rev-vdW-DF2 predicts that CaGaGe in P3m1, no. 156 has a heat of formation of -0.55 eV per atom.
r²SCAN predicts that HfZr2C in R-3m, no. 166 has a shear elastic modulus of 72 GPa and an elastic modulus of 182 GPa.
r2SCAN+rVV10 gives the (11-22) surface plane of LiAcBi in P-6m2, no. 187 an E_vac − E_F of 2.94 eV.
r2SCAN+rVV10 gives ordered In0.875Al0.125P in F-43m, no. 216 a lattice thermal conductivity along the a axis at 300 K from the Boltzmann transport equation with r2SCAN of 35.25 W m⁻¹ K⁻¹, a lattice thermal conductivity along the b axis at 300 K (BTE, r2SCAN) of 35.25 W m⁻¹ K⁻¹, a lattice thermal conductivity along the c axis at 300 K (BTE, r2SCAN) of 35.25 W m⁻¹ K⁻¹, a κ-weighted median phonon MFP (r2SCAN, BTE, 300 K) of 487.0 nm, a directionally averaged lattice thermal conductivity κ_l at 300 K for a monoisotopic composition (Peierls–Boltzmann equation, r2SCAN) of 35.72 W m⁻¹ K⁻¹ and a proportion of heat-carrying phonon scattering due to four-phonon interactions in an r2SCAN BTE calculation at 300 K of 18.4 %.
r²SCAN gives Sc2O3 in R-3c, no. 167 a cell volume per atom of 11.7 Å³ per atom. In the lab, Sc2O3 (Ia-3) shows a volume of 11.80 Å³/atom (diffraction).
r²SCAN gives Sr2Pt2Cu in Immm, no. 71 a phonon-limited resistivity at 300 K along the most conductive direction (r2SCAN) of 8.63 uOhm cm, a maximum-to-minimum directional resistivity ratio from the r²SCAN functional of 2.53, a Ziman resistivity ρ_e-ph at T = 77 K (r²SCAN) of 2.68 uOhm cm, a r2SCAN relative temperature coefficient of the electron-phonon resistivity, d(ln ρ)/dT, at 300 K of 0.344 % per K, a r2SCAN Drude scattering time τ at 300 K of 22.0 fs and an intraband plasma energy at the r2SCAN level of 4.17 eV.
r²SCAN gives NbWNi6 in P4/mmm, no. 123 a magnetic moment of 0.00 μ_B/atom.
r2SCAN's bands fitted to HSE06's (with spin-orbit coupling) predicts that GeSe2 in I-42d has a band gap used in the calculation (HSE06 with spin-orbit coupling) of 2.48 eV.
r²SCAN gives RuCu2Ga7 in P4/mnc, no. 128 a heat of formation of -0.18 eV per atom.
GGA-PBEsol predicts that the (112) surface plane of YCo2B2C in I4/mmm, no. 139 (no spin) has a specific surface energy of 2.10 J m⁻².
r²SCAN gives the (11-23) surface of Ag2ZrTeO6 in R-3 an ionization potential (IP) of 5.20 eV.
Boltzmann equation in r2SCAN, with Te's mass set to 45 gives Sc2SiTe in I4_1/amd, no. 141 (temperature: 300, mass of: Te, mass: 45.0) (remark: without scattering by electrons; metallic, and in good metals electrons carry most of the heat; the lattice part leaves out scattering by electrons, so may be too high) a b-axis lattice thermal conductivity at 300 K (BTE, r2SCAN) with the atomic mass of one element changed of 16.29 W m⁻¹ K⁻¹ and a κ_L along c at 300 K (r2SCAN BTE, mass of one atomic species changed) of 13.28 W m⁻¹ K⁻¹.
r2SCAN+rVV10 gives Cs2SnSb2S6 in P-3, no. 147 a heat of formation of -0.81 eV per atom.
r2SCAN+rVV10 predicts that rock salt MnO in Fm-3m, no. 225 (remark: without scattering by spins) has a lattice thermal conductivity along the a axis at 300 K from the Boltzmann transport equation with r2SCAN of 11.80 W m⁻¹ K⁻¹, a lattice thermal conductivity along the b axis at 300 K (BTE, r2SCAN) of 11.80 W m⁻¹ K⁻¹, a lattice thermal conductivity along the c axis at 300 K (BTE, r2SCAN) of 11.80 W m⁻¹ K⁻¹, a directionally averaged lattice thermal conductivity κ_l at 300 K for a monoisotopic composition (Peierls–Boltzmann equation, r2SCAN) of 11.80 W m⁻¹ K⁻¹ and a κ_L along the highest-κ direction at 300 K (r2SCAN, BTE) of 11.80 W m⁻¹ K⁻¹. When it is measured, the thermal conductivity is 11 W/(m K) (298 K) and the thermal conductivity is 11.8 W/(m K) (manganosite, 298 K).
HSE predicts that Ca2HoMoO6 in P2_1/c, no. 14 (remark: 4f levels left out) has a computed smallest direct band-gap energy E_g,dir of 1.61 eV.
r2SCAN+rVV10, for one domain at 0 K gives ordered Hg0.25Zn0.75Te in I-42m, no. 121 a magnitude of d_33 along [001] of 0.0 pC/N.
r²SCAN gives Ga5As3Se3 in Pmm2, no. 25 (temperature: 300) a κ_L along the highest-κ direction at 300 K (r2SCAN, BTE) of 15.06 W m⁻¹ K⁻¹, a directionally averaged lattice thermal conductivity κ_l at 300 K for a monoisotopic composition (Peierls–Boltzmann equation, r2SCAN) of 10.44 W m⁻¹ K⁻¹, a proportion of heat-carrying phonon scattering due to four-phonon interactions in an r2SCAN BTE calculation at 300 K of 13.9 %, a κ-weighted median phonon MFP (r2SCAN, BTE, 300 K) of 102.8 nm, a lattice thermal conductivity along the a axis at 300 K from the Boltzmann transport equation with r2SCAN of 15.06 W m⁻¹ K⁻¹ and a lattice thermal conductivity along the b axis at 300 K (BTE, r2SCAN) of 6.38 W m⁻¹ K⁻¹.
r²SCAN gives Ba3B2S6 in C2/c, no. 15 a κ_L along the highest-κ direction at 300 K (r2SCAN, BTE) of 1.59 W m⁻¹ K⁻¹.
HSE predicts that BaAl2O(BO3)2 in R32, no. 155 (remark: without LO-TO splitting) has an ω_max(Γ) of 1306 cm-1.
perturbation theory (r2SCAN) predicts that PbZrO4 in P2/c, no. 13 (temperature: 900, bands: hse06, carriers: electrons, doping: 19) has an electronic contribution to the dielectric constant as entered in AMSET of 5.4.
Boltzmann equation in r2SCAN gives CaGeTe2 in Pm, no. 6 a ratio of coherence conductivity κ_c to total lattice thermal conductivity κ_L at 300 K (BTE with the r2SCAN functional) of 2.00 %, a ratio of κ_L in the most conductive direction to that in the least conductive at 300 K (Boltzmann transport, r²SCAN) of 2.00, a minimum over directions of the lattice thermal conductivity κ_l at 300 K from r2SCAN Boltzmann transport of 2.32 W m⁻¹ K⁻¹, a r2SCAN BTE mode-averaged phonon linewidth normalized by frequency at 300 K of 1.70 % and an average κ_L at 300 K (BTE, r2SCAN) of 3.34 W m⁻¹ K⁻¹.
PBEsol, with HSE06's band energies gives Cd3In2S6 in Cm, no. 8 (carriers: holes) a μ_p along the axis of maximum hole mobility, from full matrix elements of 27 cm² V⁻¹ s⁻¹, a hole mobility weighted by the density-of-states effective mass to the power 3/2 of 51 cm² V⁻¹ s⁻¹, a hole transport lifetime τ_tr of 7 fs, a magnitude of the thermoelectric power α for hole doping of 10¹⁸ cm⁻³ within that model of 570 μV K⁻¹, a percentage of hole resistivity due to acoustic phonon scattering (rounded to the nearest 5%) of 5 % and a hole density-of-states effective mass (HSE06 bands) of 2.61 m0.
r²SCAN gives Sr2Mg2Sb3 in C2/m, no. 12 an EPC constant λ at a p-type doping level of 0.05 holes/atom (r2SCAN) of 0.16, an Allen–Dynes log-average phonon frequency (0.05 holes/atom, r2SCAN) of 10.2 meV, a r2SCAN superconducting transition temperature from anisotropic theory with 0.05 holes per atom of 0.0 K and a r2SCAN superconducting transition temperature at a doping of 0.05 holes per atom of 0.0 K.
r²SCAN predicts that Ag3AsO4 in P-43n has a cell volume per atom of 14.5 Å³ per atom. In experiments on it, the volume is 14.31 Å³/atom (diffraction).